PbFCl-type LaOCl, +4.5% biaxial strain in (100), no Poisson relaxation by LAK → conduction-band effective mass 1.03 mₑ
Hf3Zr3Al2N2 [#38], +1.2% biaxial strain parallel to (100) by GGA-PBEsol → cell volume per atom 17 Å³ per atom
RuTaAg2 [#44], external pressure of 3 GPa by r²SCAN → cell volume per atom 16 Å³ per atom
InAlBi2 [#38] by GGA-PBEsol → cell volume per atom 27 Å³ per atom
WMoS2Se2 [#6], -3% biaxial strain parallel to (001) by PBE+D3(BJ) → lattice parameter a 5.408 angstrom, b-axis length 3.122 angstrom, c lattice constant 6.513 angstrom, volumetric mass density 7.885 g/cm3, mean distance to the closest neighbouring atom 2.428 angstrom, shortest bond length from W to its first coordination sphere 2.384 angstrom
GaAlAsSb [#156] by r²SCAN → cell volume per atom 26 Å³ per atom
Al2SeS [#187], fixed Ga2SeS cell by PBE+D3(BJ) → mean distance to the closest neighbouring atom 2.392 angstrom, avg. NN distance at the Al site (4 neighbors) 2.433 angstrom
thortveitite-type In2Si2O7, -1% biaxial strain parallel to (001) by GGA-PBEsol → lattice parameter a 6.567 angstrom, b-axis length 8.572 angstrom, c lattice constant 4.776 angstrom, volumetric mass density 5.027 g/cm3, mean distance to the closest neighbouring atom 1.721 angstrom, shortest bond length from Si to its first coordination sphere 1.617 angstrom; vs measured: In2Si2O7 (C2/m): a = 6.626, b = 8.604, c = 4.707 Å (single crystal, 300 K, single-crystal X-ray diffraction, on the paper's own axes); unstrained In2Si2O7 (C2/m): density 5112 kg/m³